Simulation summary

When trigonal magnesium orthogermanate (Mg2GeO4) in P-3m1 (ε_biax = +0.5% in the (0001) plane) is calculated with PBE, the softest optical mode frequency at q = 0 (negative if unstable) is 124.0 1/cm, the ε∞ (isotropic average) is 3.143, the long-wavelength refractive index n∞ averaged over polarisation directions is 1.773 and the signed birefringence (nε − nω) is 0.070. Measurements on unstrained Mg2GeO4 (Fd-3m) find a refractive index of 1.769 (powder, at 589 nm, grain immersion in white light).

We ran MACE-MPA-0 (machine-learned potential) on LiNbO3-type magnesium metasilicate (ε_biax = -2.4% in the (0001) plane) and found that its average volume per atom is 8.4 Å3/atom. In the lab, unstrained MgSiO3 (Pbca) shows a volume of 10.39 Å³/atom (diffraction).

We ran PET-MAD-S 1.6 (machine-learned potential) on B3As2Sb in Imm2 (on the lattice of B3P2Sb) and found that its bulk modulus is 195 GPa.

We ran LAK on an ultrathin sheet of Sb2Ge3O9 and found that its calculated minimum direct energy gap is 4.837 eV.

When hexagonal ordered InSe0.5S0.5 in P-6m2 is calculated with PET-OMAD-S+D3(BJ) (machine-learned potential), the bulk modulus is 38 GPa.

When B2 ScAl in Pm-3m (ε_biax = -0.5% in the (001) plane) is calculated with MACE-MPA-0 (machine-learned potential), the average volume per atom is 19.5 Å3/atom.

We ran PBEsol on trigonal InAl5P6 in P3m1 and found that its stiffness matrix element C13 is 43.90 GPa, its stiffness matrix element C33 is 166.4 GPa, its stiffness matrix element C44 is 33.79 GPa, its ν (Hill average) is 0.285, its empirically estimated Vickers hardness is 6.276 GPa and its polycrystalline longitudinal elastic wave velocity vl is 6.980 km s⁻¹.

When tetragonal TiVO4 in I41md is calculated with PBEsol, the DOS within ~0.4 eV of EF is 0.338 states/eV per atom, the electron spin polarization in an energy window around EF is 79.49 % and the maximum site-projected spin moment is 0.944 μB.

When rhombohedral cadmium metasilicate (CdSiO3) in R32 is calculated with PBE (remark: doubtful), the direction-averaged hole mass mh (harmonic mean) is 1.275 m_e.

We ran WC on tetragonal VNbC2 in P4/mmm (remark: doubtful: it includes the strain energy of another functional's geometry) and found that its energy per atom referenced to the R-3m atomic arrangement is 39.14 meV/atom.

When CuAu-I Ga0.5Al0.5As (+2% biaxial strain in (001), no Poisson relaxation) is calculated with PET-OMat-S (machine-learned potential) (remark: without LO-TO splitting), the highest Γ-point phonon frequency is 342 1/cm.

We ran LAK on cubic HfO2 in Fm-3m (remark: doubtful: it includes the strain energy of another functional's geometry) and found that its enthalpy of formation is -3.84 eV atom⁻¹. Measurements on HfO2 (phase not stated) find a formation enthalpy of -1140 kJ/mol (298 K).